{"compound": "NbCrN", "space_group": "P4/nmm", "system": "+1.6% biaxial strain in the (100) plane", "method": "SOGGA", "volume [Å³ per atom]": 11, "measured": "unstrained NbCrN (P4/nmm): volume = 11.36 Å³/atom (diffraction)"}
{"compound": "P3Se2S2", "space_group": "C2/m", "method": "r2SCAN meta-GGA", "density of states within about 0.2 eV of the Fermi level [states/eV per atom]": 0.363}
{"compound": "ZrW3S7Te", "space_group": "P3m1", "system": "under 4 GPa", "method": "DFT-LDA", "remark": "doubtful: the average over energy may be far from the value at the Fermi level itself, and can even change the other way", "density of states within about 0.4 eV of the Fermi level [states/eV per atom]": 0.158}
{"compound": "SnBi5S5", "space_group": "C2/m", "method": "WC", "density of states within about 0.4 eV of the Fermi level [states/eV per atom]": 0.404}
{"compound": "AlKSe2", "space_group": "I4/mcm", "system": "(001)-plane biaxial strain: +2.4%", "method": "HSE06 hybrid DFT", "lattice constant a [Å]": 8.315, "lattice constant c [Å]": 6.412, "density [g/cm³]": 3.357, "mean distance to the nearest neighbour [Å]": 2.614, "shortest distance from K to its first shell of neighbours [Å]": 3.206, "longest distance from K to its first shell of neighbours [Å]": 3.534}
{"compound": "FeNb2Ga2", "space_group": "P4/mbm", "method": "optB88-vdW", "density of states within about 0.2 eV of the Fermi level [states/eV per atom]": 0.566, "spin polarisation near the Fermi level [%]": 14.25, "largest spin moment on one atom [μB]": 2.222}
{"compound": "PtFe15", "space_group": "Pm-3m", "system": "-1% uniaxial strain along [001]", "method": "MEAM (force field)", "volume [Å³ per atom]": 12}
{"compound": "La3Pt3Bi4", "space_group": "I-43d", "system": "+2% biaxial strain in the (001) plane", "method": "PET-OMAD-S (machine-learned potential)", "volume [Å³ per atom]": 26}
{"compound": "ordered GaSe0.75S0.25", "space_group": "P6_3mc", "method": "r2SCAN+D3(BJ)", "formation energy [eV per atom]": -0.7}
{"compound": "PbCd4Te5", "space_group": "R-3m", "method": "DFT-LDA", "remark": "doubtful", "density of states within about 0.2 eV of the Fermi level [states/eV per atom]": 0.348}
{"compound": "SnAu3Pt4", "space_group": "I4/mmm", "method": "r2SCAN meta-GGA", "volume [Å³ per atom]": 17}
{"compound": "Sr5N2Se2", "space_group": "C2/m", "system": "under 4 GPa", "method": "HSE06 hybrid DFT", "volume [Å³ per atom]": 25}